{"formula": "(332)-oriented Th2Pd surface", "sg": "I4/mcm", "xc": "r2SCAN", "workfunction [eV]": 3.30}
{"formula": "cubic lead titanate", "xc": "r2SCAN", "heat of formation [eV per atom]": -2.51, "measured": "PbTiO3 (P4mm): formation enthalpy = -1191 kJ/mol (single crystal, 298 K, Knudsen effusion mass spectrometry with DSC heat capacities)"}
{"formula": "(211)-oriented Fe8Al surface", "sg": "I4/mmm", "xc": "r2SCAN", "E_surf [J/m2]": 2.48}
{"formula": "Cd4Te3S", "sg": "R3m", "xc": "G0W0 from r²SCAN", "electron energy at the onset of rapid impact ionization from G0W0 [eV]": 6.93, "computed G₀W₀ QP energy gap taken as input to the ionization rates [eV]": 1.29, "G0W0 onset energy for rapid impact ionization by hot holes [eV]": 7.8, "G0W0 electron lifetime at 15 eV above the CBM [fs]": 0.60}
{"formula": "SbS", "sg": "P-3m1", "xc": "rev-vdW-DF2", "heat of formation [eV per atom]": -0.21}
{"formula": "LiGeBO4", "sg": "I-4", "xc": "r2SCAN", "magnetic moment per atom [μB/atom]": 0.00}
{"formula": "(170)-oriented CaPdSn2 surface", "sg": "Cmcm", "xc": "r2SCAN", "workfunction [eV]": 3.40}
{"formula": "Ag2BeSnSe4", "sg": "I-4", "xc": "r2SCAN", "atomic volume [Å^3/atom]": 24.5}
{"formula": "BaYCu10", "sg": "Pmmm", "xc": "r2SCAN", "magnetic moment per atom [μB/atom]": 0.00}
{"formula": "CaFe2O4-type BaDy2O4", "xc": "r²SCAN0", "heat of formation [eV per atom]": -3.63}
{"formula": "Zr6Cu7Zn16", "sg": "Fm-3m", "xc": "r2SCAN", "mass per unit volume [g/cm^3]": 7.84, "energy above the lowest-energy combination of other phases [meV/atom]": -6, "E_coh per atom [eV per atom]": 3.20, "density of states at the Fermi level [per eV per atom]": 0.43}
{"formula": "HfZrMo4", "sg": "F-43m", "xc": "r²SCAN with the coupling to phonons", "Sommerfeld constant γ from r2SCAN [mJ/(mol K²)]": 8.87}